Calculated properties

Q: What does GFN1-xTB (tight binding) give for 3R-MoS2 (R3m) (remark: doubtful: it relaxed to a cell whose proportions differ from the given one's by over 8%)?
A: The bulk modulus B$_{0}$ is 53 GPa.
Experimentally, MoS2 (R3m) has a bulk modulus of 49 GPa (3-layer polytype, powder, 300 K, synchrotron X-ray diffraction).

Task: estimate the PBEsol result for a two-dimensional crystal of PbSnCl$_{4}$.
Answer: calculated lowest direct band-gap energy E$_{dir}$ 2.842 eV

Q: What does r²SCAN give for barium monosulfide (F$\bar{4}$3m, No. 216)?
A: The atomic volume is 43.5 A^3/atom.
When BaS (Fm-3m) is measured, the volume is 32.58 Å³/atom (diffraction).

Q: What does PBE give for SnSi5C6 (P3m1)?
A: The unit-cell parameter a is 3.177 Å, the cell length c is 15.68 Å, the density is 4.013 g/cc and the average nearest-neighbor distance ⟨d$_{NN}$⟩ is 1.908 Å.

Q: What does PBEsol give for Mn$_{5}$S$_{8}$ (C2/m, No. 12) (remark: doubtful)?
A: The highest spin moment of any atom is 1.970 Bohr magnetons.

Task: estimate the PBE result for TaTiRu$_{2}$ (P4/mmm, No. 123).
Answer: electronic density of states near the Fermi level (within about 0.2 eV) 0.769 states/eV per atom and ⟨v$_{F}$⟩ 3.179 10⁵ m/s

Q: What does PBEsol give for rock-salt RbF (Fm-3m) (-2% biaxial strain in the (110) plane) (remark: doubtful)?
A: The harmonic mean of the directional hole effective masses is 2.849 m₀.

Task: estimate the HSE06@PBE result for BaAl2ZrO6 (P4/mmm).
Answer: calculated lowest direct band-gap energy E$_{dir}$ 4.059 eV